DFT results

Formula & Space group & Method & Remark & Result & experiment \\
\hline
CsNiO2 & I-42d, tetragonal & PBE+U & - & maximum local moment m_max 1.77 μ_B; μ_0M_s 0.00 T; lowest energy among non-FM spin configurations, referenced to FM -254 meV per magnetic atom & - \\
Gd2Cu4Ga5P9 & R3m, rhombohedral & DFT (r2SCAN) & the magnetic order is undecided & maximum local moment m_max 7.01 μ_B; μ_0M_s 0.00 T; absolute value of the spin polarization at E_F 3 %; lowest energy among non-FM spin configurations, referenced to FM -3 meV per magnetic atom & - \\
BaLaNiO4 & I4mm, tetragonal & r²SCAN+rVV10 & the magnetic order is undecided & maximum local moment m_max 1.02 μ_B; μ_0M_s 0.00 T; absolute value of the spin polarization at E_F 0.0 %; lowest energy among non-FM spin configurations, referenced to FM -2 meV per magnetic atom & - \\
NpOs2Si2 & I4/mmm, tetragonal & DFT (r2SCAN) & - & maximum local moment m_max 3.59 μ_B; absolute value of the spin polarization at E_F 6 % & - \\
Na2TcCl6 & R-3, rhombohedral & r²SCAN+rVV10 & - & maximum local moment m_max 2.06 μ_B; μ_0M_s 0.00 T; lowest energy among non-FM spin configurations, referenced to FM -7.3 meV per magnetic atom & - \\
CsMn2F6 & Fd-3m, cubic & DFT (PBE) & - & maximum local moment m_max 3.76 μ_B; μ_0M_s 0.68 T; absolute value of the spin polarization at E_F 100 %; lowest energy among non-FM spin configurations, referenced to FM 29 meV per magnetic atom & - \\
SrNi3O6 & C2/m, monoclinic & r²SCAN+rVV10 & - & maximum local moment m_max 1.60 μ_B; μ_0M_s 0.00 T; lowest energy among non-FM spin configurations, referenced to FM -8 meV per magnetic atom & - \\
Na5Fe3O8 & P43212, tetragonal & DFT (r2SCAN) & - & maximum local moment m_max 3.82 μ_B; μ_0M_s 0.00 T; lowest energy among non-FM spin configurations, referenced to FM -55 meV per magnetic atom & - \\
pseudobrookite-type CoTi2O5 & - & DFT (r2SCAN) & - & maximum local moment m_max 2.47 μ_B; μ_0M_s 0.00 T; lowest energy among non-FM spin configurations, referenced to FM -23 meV per magnetic atom & - \\
AgNiFeF6 & P42nm, tetragonal & r²SCAN+U & - & maximum local moment m_max 4.06 μ_B; μ_0M_s 0.30 T; lowest energy among non-FM spin configurations, referenced to FM -56 meV per magnetic atom & - \\
Li17Fe6N12 & I222, orthorhombic & DFT (r2SCAN) & the magnetic order is undecided & maximum local moment m_max 2.97 μ_B; μ_0M_s 0.00 T; absolute value of the spin polarization at E_F 21 % & - \\
Ti3Tl & Pm-3m, cubic & DFT (r2SCAN) & - & maximum local moment m_max 1.31 μ_B; μ_0M_s 0.75 T; absolute value of the spin polarization at E_F 51 %; lowest energy among non-FM spin configurations, referenced to FM 52 meV per magnetic atom & - \\
NaFeO2 & Pmc21 & r²SCAN+U & - & maximum local moment m_max 3.70 μ_B; μ_0M_s 0.00 T; lowest energy among non-FM spin configurations, referenced to FM -268 meV per magnetic atom & NaFeO2 (R-3m): saturation moment per atom 1.25 μB (in a saturating field, pulsed-field magnetization to 25 T); NaFeO2 (β, Pna21): ordered moment 4.2 μB (for Fe, 290 K) \\
Ca4FeO5 & R-3m & r²SCAN+U+rVV10 & - & maximum local moment m_max 3.53 μ_B; μ_0M_s 0.00 T; lowest energy among non-FM spin configurations, referenced to FM -8 meV per magnetic atom & - \\
CsCoO2 & Fmmm, orthorhombic & r²SCAN+U & - & maximum local moment m_max 2.69 μ_B; μ_0M_s 0.00 T; lowest energy among non-FM spin configurations, referenced to FM -249 meV per magnetic atom & CsCoO2 (Cmce): ordered moment 2.628 μB (for Co, 300 K, neutron powder diffraction) \\
TaFeCo2 & Fm-3m, cubic & DFT (r2SCAN) & - & maximum local moment m_max 3.24 μ_B; μ_0M_s 1.42 T; absolute value of the spin polarization at E_F 5 %; lowest energy among non-FM spin configurations, referenced to FM 80 meV per magnetic atom & - \\
Ba2CuOsO6 & I4/mmm, tetragonal & DFT (r2SCAN) & - & maximum local moment m_max 0.79 μ_B; μ_0M_s 0.23 T; absolute value of the spin polarization at E_F 71 %; lowest energy among non-FM spin configurations, referenced to FM 5 meV per magnetic atom & - \\
Cs2LiCr3F10 & C2/m, monoclinic & r²SCAN+U & the magnetic order is undecided & maximum local moment m_max 2.84 μ_B; μ_0M_s 0.14 T; lowest energy among non-FM spin configurations, referenced to FM -104 meV per magnetic atom & - \\
EuHfZr2N4 & R-3m, rhombohedral & DFT (r2SCAN) & - & maximum local moment m_max 6.53 μ_B; μ_0M_s 0.00 T; absolute value of the spin polarization at E_F 0.0 %; lowest energy among non-FM spin configurations, referenced to FM -15 meV per magnetic atom & - \\
PdCl3 & R-3c, rhombohedral & r²SCAN+rVV10 & - & maximum local moment m_max 0.75 μ_B; μ_0M_s 0.00 T; lowest energy among non-FM spin configurations, referenced to FM -26 meV per magnetic atom & - \\
CsNaMn2As2 & P4/nmm & r²SCAN+rVV10 & - & maximum local moment m_max 4.00 μ_B; μ_0M_s 0.00 T; lowest energy among non-FM spin configurations, referenced to FM -410 meV per magnetic atom & - \\
Li3CrMnP2 & Pmm2, orthorhombic & DFT (r2SCAN) & - & maximum local moment m_max 3.73 μ_B; μ_0M_s 0.00 T; lowest energy among non-FM spin configurations, referenced to FM -568 meV per magnetic atom & - \\
Fe4Co3As & Im-3m, cubic & DFT (r2SCAN) & - & maximum local moment m_max 2.80 μ_B; μ_0M_s 2.07 T; absolute value of the spin polarization at E_F 63 %; lowest energy among non-FM spin configurations, referenced to FM 197 meV per magnetic atom & - \\
AgFe2F7 & Cmc21 & r²SCAN+U & - & maximum local moment m_max 4.08 μ_B; μ_0M_s 0.00 T; lowest energy among non-FM spin configurations, referenced to FM -128 meV per magnetic atom & - \\
CoF3 & Ccce & r²SCAN+U & - & maximum local moment m_max 3.10 μ_B; μ_0M_s 0.00 T; lowest energy among non-FM spin configurations, referenced to FM -151 meV per magnetic atom & CoF3 (rhombohedral VF3 type, R-3c): ordered moment 4.4 μB (for Co, neutron diffraction) \\
Li2CrCl4 & C2/m, monoclinic & r²SCAN+rVV10 & - & maximum local moment m_max 3.41 μ_B; μ_0M_s 0.00 T; lowest energy among non-FM spin configurations, referenced to FM -13 meV per magnetic atom & - \\
Ga2AlCrO6 & Cmc21, orthorhombic & r²SCAN+U & - & maximum local moment m_max 2.41 μ_B; μ_0M_s 0.00 T; lowest energy among non-FM spin configurations, referenced to FM -8 meV per magnetic atom & - \\
CaNiAs & P63/mmc & DFT (r2SCAN) & - & maximum local moment m_max 0.17 μ_B; μ_0M_s 0.04 T; absolute value of the spin polarization at E_F 31 %; lowest energy among non-FM spin configurations, referenced to FM 2 meV per magnetic atom & - \\
Rb2NaPbF6 & Fm-3m & DFT (r2SCAN) & - & maximum local moment m_max 0.17 μ_B; μ_0M_s 0.00 T; lowest energy among non-FM spin configurations, referenced to FM -2 meV per magnetic atom & - \\
CeYb4O5 & I4/m, tetragonal & DFT (r2SCAN) & - & maximum local moment m_max 0.89 μ_B; μ_0M_s 0.09 T; absolute value of the spin polarization at E_F 14 %; lowest energy among non-FM spin configurations, referenced to FM -4 meV per magnetic atom & - \\
VCl3 & Fddd & DFT (PBE) & - & maximum local moment m_max 1.75 μ_B; μ_0M_s 0.23 T; absolute value of the spin polarization at E_F 100 %; lowest energy among non-FM spin configurations, referenced to FM 17 meV per magnetic atom & - \\
Fe2AlGe & Fm-3m, cubic & DFT (r2SCAN) & - & maximum local moment m_max 1.16 μ_B; μ_0M_s 0.00 T; absolute value of the spin polarization at E_F 0.0 %; lowest energy among non-FM spin configurations, referenced to FM -14.8 meV per magnetic atom & - \\